With PBE0@PBE, we obtain for KLiSe [#129] (at a pressure of 4.5 GPa) a calculated band gap of 4.93 eV.
Calculations on Y3Sb2Se [#164] with TM yield a calculated band gap of 0.00 eV.
Calculations on MgScRh [I4mm] with HSE06 yield a lowest ω_opt(Γ) (< 0 if imaginary) of 183.0 cm^-1.
Calculations on ordered InP0.2As0.6Sb0.2 [#44] with GFN1-xTB (tight binding) yield a lowest ω_opt(Γ) (< 0 if imaginary) of -26.22 cm^-1.
With SG4, we obtain for CsLiZrBr4Cl2 [C2] (remark: doubtful: it includes the strain energy of another functional's geometry) a formation energy of -1.70 eV per atom.
Calculations on V6Pd2CuAu [#38] (-1% [001] uniaxial strain) with HSE06 yield a calculated band gap of 0.00 eV.
Calculations on beta-lead(II) oxide with r2SCAN+rVV10 yield a lowest ω_opt(Γ) (< 0 if imaginary) of 57.02 cm^-1.
With HSE06, we obtain for ordered Hg0.5Zn0.5GeBi2 [#82] a volume per atom of 33.3 A^3/atom.
With DD-r2SCANH, we obtain for InGaAl2P4 [P-42m] a calculated band gap of 2.41 eV.
With r²SCAN, we obtain for CaYIrRh3 [#160] a lowest ω_opt(Γ) (< 0 if imaginary) of 85.46 cm^-1.
Calculations on CaAl4As4Se [R3m] with GW (G0W0@r2SCAN) yield a calculated band gap of 2.21 eV.
Calculations on silica (SiO2) [#4] (at a pressure of 16 GPa) with HSE06+BSE yield a lowest direct exciton binding energy of 0.913 eV and a RI at 589 nm (incl. excitons) of 1.683. Measurements on SiO2 (amorphous, vitreous silica) at ambient pressure find a refractive index of 1.45. Measurements on SiO2 (α-quartz, P3121) at ambient pressure find an exciton binding energy of 0.6 eV (single crystal, approximate, absorption edge minus first exciton peak).
With PBE0-1/3+SOC, we obtain for KBrF2 [P63/mmc] a calculated minimum direct band gap of 5.801 eV, a c11 of 23.44 GPa, a c12 of 10.68 GPa, a c13 of 14.63 GPa, a c33 of 35.01 GPa and a c44 of -0.27 GPa.
With PBEsol, we obtain for Y2Ru2Zn [#71] a DOS near EF (about ±0.2 eV) of 0.848 states/eV per atom.
With PET-MAD-S 1.6 (machine-learned potential), we obtain for ordered Cd0.6Zn0.4S0.2Te0.8 [#8] ((010) biaxial strain, ε∥ = -3.6%, ε⊥ = 0) a strain-induced change in total energy of 27.22 meV per atom and a ⟨σ∥⟩ (tension positive) of -4.313 GPa.
Calculations on ScZrRuCo [#99] ((100) in-plane biaxial strain of +1.2%) with HSE06 yield a calculated band gap of 0.00 eV.
Calculations on SnZr3STe7 [#156] ((0001) in-plane biaxial strain of -3.6%) with r2SCAN+rVV10 (remark: without LO-TO splitting) yield a maximum zone-center phonon frequency (no LO-TO splitting) of 291 cm^-1.
Calculations on WHfS2Se2 [#160] with rVV10 yield an arithmetic mean of the Voigt and Reuss shear moduli of 24.65 GPa, a modulus of elasticity (Hill average) of 63.15 GPa, a c11 of 151.4 GPa, a c12 of 55.41 GPa, a c13 of 12.77 GPa and a c33 of 49.51 GPa.
With LDA, we obtain for Mg4ZnCdS6 [C2/m] a volume per atom of 17.2 A^3/atom.
With HISS+SOC, we obtain for Ag2ZnF4 [I-4] a c13 of 22.36 GPa, a c33 of 33.76 GPa, a c44 of 4.02 GPa and a Poisson's ratio (Voigt–Reuss–Hill average) of 0.447.
With LDA, we obtain for TiWS2Te2 [#156] a DOS near EF (about ±0.2 eV) of 0.411 states/eV per atom.
Calculations on ordered AlP0.125As0.75Sb0.125 [#160] with LDA yield an electron effective mass m* of 0.37 m_0.
Calculations on YGaSi2 [#123] with MACE-MPA-0 (machine-learned potential) yield a formation energy of -0.30 eV per atom.
Calculations on Cu3TaS2Te2 [#35] (at a pressure of 4 GPa) with r²SCAN yield a calculated band gap of 1.27 eV.
With DD-r2SCANH, we obtain for zircon-type scandium vanadate [#141] a calculated band gap of 4.90 eV. As measured, ScVO4 (I41/amd) has an optical gap of 3.49 eV (77 K, lowest band of the luminescence excitation spectrum).
With r²SCAN, we obtain for TlO [#139] (lattice fixed to that of InO) an average nearest-neighbor distance of 2.232 angstrom and a mean bond length between the Tl site and its 4 nearest neighbours of 2.232 angstrom.
With PBEsol, we obtain for Si2S3O [#5] ((010) in-plane biaxial strain of +1%) a strain-induced change in total energy of 1.027 meV per atom and a ⟨σ∥⟩ (tension positive) of 0.803 GPa.
Calculations on FePTe [#14] with evGW@r2SCAN yield a calculated band gap of 1.25 eV.
With HSE06, we obtain for zinc-blende ZnS a calculated minimum direct band gap of 3.392 eV. When it is measured, the band gap is 3.6 eV (β, 0 K).
With MACE-MPA-0+D3(BJ) (machine-learned potential), we obtain for SrO3 [#41] (remark: doubtful: it relaxed to a cell whose proportions differ from the given one's by over 8%) a volume per atom of 14.5 A^3/atom.
Calculations on LuSbO3 [#160] with PBEsol (remark: doubtful) yield a mh* (harmonic average over directions) of 2.092 m_0.
Calculations on ordered MgIn0.5Ga0.5 [#123] with RPA@r2SCAN yield a formation energy of -0.10 eV per atom.